crystal & symmetry & system & functional & remark & V/N [Å3/atom] & experiment \\
\hline
Y3Ir & Cmcm & at 2 GPa & DFT-r2SCAN & - & 26 & - \\
C12H10Se2 & No. 14 & - & HSE06+D3 & - & 12 & - \\
Pb4MnSe2Te3 & No. 107 & - & DFT-PBEsol & not the ground state & 30 & - \\
TiCuSi & No. 194 & - & DFT-HSE06 & - & 14 & - \\
MgScIr4 & No. 216 & -1% uniaxial strain parallel to [111] & DFT-r2SCAN & - & 16 & - \\
In2CaGe & No. 225 & - & DFT-HSE06 & - & 26 & - \\
MnFe2Si & Fm-3m & -1.5% biaxial strain in the (001) plane & MACE-MPA-0 (machine-learned potential) & - & 11 & unstrained MnFe2Si (Fm-3m): volume 10.92 Å³/atom (diffraction) \\
InAl4BAs6 & No. 156 & - & GFN1-xTB (tight binding) & - & 21 & - \\
In2Ga2P3As & Pm & +1.5% biaxial strain in the (001) plane & GFN1-xTB (tight binding) & - & 25 & - \\
K3Mg2F7 & No. 139 & - & DFT-PBEsol & - & 14 & - \\
Ta2NbMo3 & I4/mmm & -0.75% biaxial strain in the (001) plane & MACE-MPA-0 (machine-learned potential) & - & 17 & - \\
Sc3CuPd & No. 10 & - & DFT-r2SCAN & - & 20 & - \\
CdTiWO6 & No. 163 & - & PET-MAD-S 1.6 (machine-learned potential) & - & 12 & - \\
A-type lanthanum(III) oxide & - & (11-20) plane strained biaxially by -2% & DFT (LDA) & - & 16 & unstrained La2O3 (Ia-3): volume 18.62 Å³/atom (diffraction) \\
Ti8V & No. 139 & - & MACE-MPA-0 (machine-learned potential) & - & 17 & - \\
PtCu6In & No. 187 & at 10 gigapascals & MACE-MPA-0 (machine-learned potential) & - & 13 & - \\